Computed values

We ran GFN1-xTB (tight binding) on CGeSi2 (P3m1) (remark: without LO-TO splitting) and found that its highest zone-center phonon is 650 cm-1. When CsCl-type RuSi (Pm-3m) is calculated with DFT (PBE), the shear modulus (Hill average) is 103.7 GPa, the Young's modulus (Hill average) is 273.8 GPa, the elastic constant C11 is 496.8 GPa, the elastic constant C12 is 131.5 GPa, the elastic constant C44 is 69.70 GPa and the Poisson's ratio (Hill average) is 0.320. We ran DFT (PBEsol) on C7Si6Ti (R3m) ((0001) in-plane biaxial strain of -1.5%) and found that its electron effective mass is 1.24 m_e. When Fe2Pt3PdNi2 intermetallic (Pmm2) (ε = -2.4% along [001], all other strain components zero) is calculated with DFT (PBEsol) (remark: doubtful), the energy relative to the unstrained cell is 7.986 meV/atom. We ran PBE+U on chromium silver oxide (Cr8Ag5O16) (P-1) and found that its formation energy is -1.72 eV/atom. Experiment gives Si3N4 (c (cubic), Fd-3m) at ambient pressure a band gap of 4.8 eV. We ran DFT-LDA on willemite-II silicon nitride (at 12 GPa) and found that its calculated smallest direct gap is 4.230 eV. When ISbTe2 (Pmma) is calculated with PET-MAD-S 1.6 (machine-learned potential), the lowest optical phonon at the zone centre (negative if imaginary) is 14.90 cm⁻¹. When MnFe4Co2 (Fmm2) is calculated with DFT (PBE), the calculated band gap is 0.00 eV. When a two-dimensional (2D) nanosheet of Hf2S3Se3Sn is calculated with DFT (r2SCAN), the ionization potential is 6.28 eV. When Ca3Pb intermetallic (Pm-3m) (+0.8% uniaxial deformation along [001]) is calculated with DFT (r2SCAN) (remark: doubtful: differences from other cells or methods may come from unequal k-meshes, smearings or other settings), the density of states within about 0.2 eV of the Fermi level is 0.142 states/eV per atom, the energy relative to the unstrained cell is 2.105 meV/atom and the uniaxial stress, positive in tension is 0.461 GPa. We ran DFT-LDA on lead mercury selenide (PbHgSe2) (P4/mmm) (at 1.5 GPa) and found that its volume is 24.2 Å³/atom. Experimentally, LiF (Fm-3m) has a highest zone-centre phonon of 305.2 cm⁻¹. When LiF (Fm-3m) is calculated with DFT-LDA (remark: without LO-TO splitting), the highest zone-center phonon is 345 cm-1. We ran PET-MAD-S 1.6 (machine-learned potential) on titanium vanadium aluminum carbide (Ti3V3Al2C4) (P-3m1) and found that its volume is 11.7 Å³/atom. We ran MACE-MPA-0 (machine-learned potential) on Ba2ZrNbO6 (Fm-3m) and found that its lowest optical phonon at the zone centre (negative if imaginary) is 92.85 cm⁻¹. We ran DFT-LDA on C2Si9Sn (Cm) (ε = -3% along [010], all other strain components zero) and found that its calculated band gap is 0.00 eV. We ran SevenNet-0 (machine-learned potential) on Fe4Co intermetallic (Fmmm) ((001) in-plane biaxial strain of +1%) (remark: doubtful: it relaxed to a cell whose proportions differ from the given one's by over 8%) and found that its volume is 10.9 Å³/atom.